DFT results

- BCo2Fe (space group Pnma, No. 62): r²SCAN total magnetic moment per atom 1.39 μB/atom
- CdTeMoO6 (space group P-421m): r²SCAN+rVV10 volume 13.8 Å³ per atom [experiment: volume = 14.07 Å³/atom (293 K, diffraction)]
- NbTi (space group Pmmn, No. 59): PET-OMat-S (machine-learned potential) bulk modulus B 121 GPa
- AgBaCoNaO8V2 (space group P3m1, No. 156): PET-OMat-S (machine-learned potential) arithmetic mean of the Voigt and Reuss shear moduli 16.69 GPa, aggregate Young's modulus Y (VRH) 46.63 GPa, C11 112.5 GPa, C12 68.67 GPa, C13 50.00 GPa, C33 116.3 GPa
- Ge3S2SnTe2 (space group R-3m, No. 166): MACE-MPA-0 (machine-learned potential) arithmetic mean of the Voigt and Reuss shear moduli 25.13 GPa, aggregate Young's modulus Y (VRH) 65.34 GPa, C11 85.59 GPa, C12 38.22 GPa, C13 43.43 GPa, C33 69.91 GPa
- Sr2AgHgBi2 (space group P3m1), -1.5% biaxial strain in the (0001) plane: r²SCAN near-Fermi-level density of states (DOS, window half-width ≈ 0.4 eV) 0.215 states/eV per atom, E(ε) − E(0) 4.108 meV atom⁻¹, mean biaxial stress (tension positive) -1.423 GPa
- SrMg2Ag4 (space group I4/mmm): PET-OMat-S (machine-learned potential) arithmetic mean of the Voigt and Reuss shear moduli 20.62 GPa, aggregate Young's modulus Y (VRH) 54.75 GPa, C11 88.77 GPa, C12 49.61 GPa, C13 28.49 GPa, C33 87.85 GPa
- CdK2Sb2Sr (space group P-4m2, No. 115): AK13 theoretical VBM–CBM gap 1.77 eV
- Ge3SiTaW (space group C2, No. 5): GGA-PBEsol volume 15.1 Å³ per atom
- Mn2PtPd (space group Pmmm): PET-OMat-S (machine-learned potential) (remark: not the ground state) volume 15.1 Å³ per atom
- Co3FeNi3 (space group R3m, No. 160): SevenNet-0 (machine-learned potential) arithmetic mean of the Voigt and Reuss shear moduli 61.90 GPa, aggregate Young's modulus Y (VRH) 142.5 GPa, C11 145.2 GPa, C12 -9.57 GPa, C13 23.91 GPa, C33 301.7 GPa
- B4NbSr (space group P6/mmm, No. 191): GGA-PBEsol theoretical density 5.646 g/cc, average nearest-neighbor distance ⟨d_NN⟩ 2.089 Å, a 3.120 Å, unit-cell parameter c 7.807 Å, mean bond length between the Sr site and its 12 nearest neighbours 2.890 Å
- Bi2Ir2O7 pyrochlore: r²SCAN near-Fermi-level density of states (DOS, window half-width ≈ 0.4 eV) 0.341 states/eV per atom
- AuMn2PdSb2 (space group P-4m2, No. 115): MACE-MPA-0 (machine-learned potential) E_f -0.15 eV atom⁻¹
- CFe3 (space group P6322, No. 182), -1.5% (0001) biaxial strain: DFT-LDA near-Fermi-level density of states (DOS, window half-width ≈ 0.2 eV) 0.860 states/eV per atom, electron spin polarization in an energy window around E_F -31.70 %, maximum spin magnetic moment on a single atom 1.649 μB
- As3Cd2CsMg2 (space group Pmmm, No. 47): revTPSS (remark: doubtful: it includes the strain energy of another functional's geometry) E_f -0.48 eV atom⁻¹
- Ba2IrAl (space group R3m): DFT-LDA E_f -0.34 eV atom⁻¹
- Pd5SnGe (space group P4/mmm): PET-OMAD-S (machine-learned potential) bulk modulus B 163 GPa
- NiO6SnY2 (space group P4/mmm, No. 123): GGA-PBEsol total magnetic moment per atom 0.05 μB/atom
- La5As4Sb (space group I4/mmm), -0.75% biaxial strain in the (001) plane: r²SCAN volume 30.5 Å³ per atom
- NbO5Sb (space group P4/nmm, No. 129): GGA-PBEsol E_f -1.88 eV atom⁻¹
- BaGa2Se2Te2 (space group Cccm, No. 66): r²SCAN effective mass of electrons 0.35 m0
- CuF6Ru (space group P-31c, No. 163): r²SCAN total magnetic moment per atom 0.38 μB/atom
- TaPt6Pb (space group Amm2): r²SCAN volume 16.5 Å³ per atom
- BaSrFe2O6 (space group P4/mmm), spins parallel: r²SCAN maximum spin magnetic moment on a single atom 3.404 μB
- NbSeTa (space group I4mm, No. 107): r²SCAN+D3(BJ)+SOC near-Fermi-level density of states (DOS, window half-width ≈ 0.4 eV) 0.536 states/eV per atom
- Cl2O2Sn2Zn (space group C2/m, No. 12): DFT-LDA theoretical VBM–CBM gap 2.04 eV
- Ga4ScZr (space group P6/mmm, No. 191): r²SCAN near-Fermi-level density of states (DOS, window half-width ≈ 0.2 eV) 0.266 states/eV per atom
- MgRhSi2 (space group P21/m, No. 11): GGA-PBEsol a 3.754 Å, cell parameter along the b axis 3.681 Å, unit-cell parameter c 9.253 Å, theoretical density 4.803 g/cc, average nearest-neighbor distance ⟨d_NN⟩ 2.488 Å, interaxial angle β in the conventional cell 97.34 degrees
- CaFeO6PbSr (space group F-43m, No. 216): LAK (remark: doubtful: it includes the strain energy of another functional's geometry) E_f -2.01 eV atom⁻¹
- B3Ga2N5 (space group Cm, No. 8), +1.5% (010) biaxial strain: HSE theoretical VBM–CBM gap 4.05 eV
- As2Se2SnTe2 (space group I-4m2, No. 119), in the SnSb2Se2Te2 lattice: HSE theoretical VBM–CBM gap 0.00 eV